First-principles data

ordered Mg0.5Zn0.5O in P-3m1, +2.4% uniaxial strain along [11-20] | DFT-LDA | harmonic mean of the directional hole effective masses: 1.205 mₑ
SbB2N3 in P3m1 | rev-vdW-DF2 | volume per atom: 11.1 Å³ per atom
wurtzite AlSb, -3% biaxial strain in the (0001) plane | DFT (PBE) | me*: 0.28 mₑ; vs experiment: unstrained AlSb (zincblende, F-43m): electron mass 0.4 m_e
HfNbO4 in P-4m2, +2% biaxial strain in the (001) plane | DFT (PBE) | lattice strain perpendicular to the (001) planes: -0.861 %
Ca2In2O5 in Ima2 | optB88-vdW | me*: 0.34 mₑ
LuSiGeNbO8 in I-4m2 | r2SCAN meta-GGA | harmonic mean of the directional hole effective masses: 4.541 mₑ
Ba2PbSnO6 in P4/mmm | DFT (PBEsol) | ρ_calc: 7.724 g/cm^3 | average nearest-neighbor distance: 2.254 Å | unit cell dimension a: 4.213 Å | c-axis lattice parameter: 8.436 Å | ⟨dNN⟩ (Pb site, 4-fold coordination): 2.107 Å
Ta2NbSi6 in C222, -1% biaxial strain in the (001) plane | WC (remark: doubtful: the average over energy may be far from the value at the Fermi level itself, and can even change the other way) | density of electronic states g(E) within roughly 0.2 eV on either side of the Fermi level: 0.387 states/eV per atom
ZrPtSe4 in P2/m, -1.5% uniaxial strain along [100] | DFT-LDA | volume per atom: 21.3 Å³ per atom
TaMoAs2Cl2 in Cm, +2.4% uniaxial strain along [001] | PBE+D3(BJ) | unit cell dimension a: 12.75 Å | b: 3.102 Å | c-axis lattice parameter: 5.874 Å | ρ_calc: 7.240 g/cm^3 | average nearest-neighbor distance: 2.499 Å | shortest Cl–neighbor distance in the first coordination shell: 2.442 Å
ZnAl2O4, 2D sheet | WC | calculated energy band gap: 0.00 eV
Ru3Ga4 in C2/m, -1% biaxial strain in the (100) plane | r2SCAN meta-GGA | density of electronic states g(E) within roughly 0.2 eV on either side of the Fermi level: 0.698 states/eV per atom
Pb2Ge2C in Cm | r2SCAN meta-GGA | calculated energy band gap: 0.00 eV
Mn2SeTe in P-4m2 | PET-OMat-S (machine-learned potential) (remark: not the ground state) | second-order elastic constant C44: 16.63 GPa | polycrystalline Poisson's ratio ν (Hill average): 0.345 | vL (polycrystal): 3.280 km/s | aggregate shear-wave velocity VS: 1.597 km/s | Debye temperature from elastic wave velocities: 174.0 K
YFeSi in P4/nmm | DFT (PBEsol) | volume per atom: 17.1 Å³ per atom
ordered In0.5Ga0.5As in R-3m, on the lattice of InGaSb2 | RPBE | calculated energy band gap: 0.00 eV; vs experiment: In0.5Ga0.5As (alloy, F-43m): band gap 0.72 eV (polycrystal, 300 K, direct, n = 5e16 to 2.5e18 cm-3, photoconductivity)
Sc2TiAlO6 in P4/mmm | SevenNet-l3i5 (machine-learned potential) | volume per atom: 10.6 Å³ per atom
Ga5AlN6 in R3 | MACE-MPA-0 (machine-learned potential) | second-order elastic constant C44: 84.76 GPa | polycrystalline Poisson's ratio ν (Hill average): 0.234 | Vickers hardness HV from an empirical formula: 15.50 GPa | vL (polycrystal): 7.315 km/s | aggregate shear-wave velocity VS: 4.312 km/s | Debye temperature from elastic wave velocities: 629.8 K
ilmenite-type MnTiO3, +2% uniaxial strain along [0001], other dimensions held | DFT (PBEsol) | harmonic mean of the directional hole effective masses: 2.293 mₑ | largest local spin magnetic moment μ_spin: 4.165 μ_B | E_strained − E_unstrained: 2.805 meV per atom | uniaxial stress (tension positive): 4.767 GPa; vs experiment: unstrained MnTiO3 (R-3): ordered moment 4.529 μB (for Mn, 5 K, neutron powder diffraction)
Mg3Tm in Pm-3m | DFT (PBEsol) | density of electronic states g(E) within roughly 0.2 eV on either side of the Fermi level: 2.929 states/eV per atom | average vF: 1.498 10⁵ m/s | spin polarization P close to the Fermi level: -74.04 % | largest local spin magnetic moment μ_spin: 1.289 μ_B
ZnGeN2 in R3m, at 12 GPa | DFT (PBEsol) | unit cell dimension a: 3.121 Å | c-axis lattice parameter: 15.44 Å | ρ_calc: 6.351 g/cm^3 | average nearest-neighbor distance: 1.850 Å | shortest Zn–neighbor distance in the first coordination shell: 1.918 Å | distance from Zn to its farthest first-shell neighbor: 2.012 Å
LiOH in P4/nmm | r²SCAN+D3(BJ) | unit cell dimension a: 3.476 Å | ρ_calc: 1.619 g/cm^3 | average nearest-neighbor distance: 1.286 Å | shortest Li–neighbor distance in the first coordination shell: 1.932 Å | distance from Li to its farthest first-shell neighbor: 1.932 Å; vs experiment: a = 3.56 Å (PbO type), density 1.4 g/cm³
MgCd2ZnO4 in P3m1 | SevenNet-l3i5 (machine-learned potential) (remark: without LO-TO splitting) | highest phonon wavenumber at q = 0 (without LO–TO splitting): 563 1/cm
GaAl2Sb3 in Cmcm | DFT (PBE) | volume per atom: 29.0 Å³ per atom